Computed values

Formula	Symmetry	Case	measured	Method	Result
ZrGeAs	P4/nmm	-	-	r²SCAN	modulus of rigidity (G) 69 GPa; Young's modulus 173 GPa
(001)-oriented La3Pd4Zn7 surface	C2/m	-	-	r²SCAN	surface energy per unit area 0.94 J/m^2
Tm2Rh3Ge	R-3m	(11-23) surface	-	r²SCAN	surface energy per unit area 1.70 J/m^2
Nb2Fe3Si	P63/mmc	-	-	r²SCAN	ΔE_f -0.35 eV atom⁻¹
(20-1)-oriented Ca3Sc8In3S16 surface	C2/m	-	-	r2SCAN+rVV10	surface energy per unit area 0.63 J/m^2
L11 CoPt	R-3m	-	CoPt (CuAu type, P4/mmm): saturation moment per atom 1 μB (0 K, ordered state)	r²SCAN	magnetic moment 1.12 μ_B/atom
NiW2O7	P2/c	-	-	r2SCAN+U+rVV10	bulk elastic modulus 97 GPa
NaTi2O4	Fd-3m	-	NaTi2O4 (Pnma): volume 10.51 Å³/atom (diffraction)	r²SCAN	V/N 11.5 Å^3/atom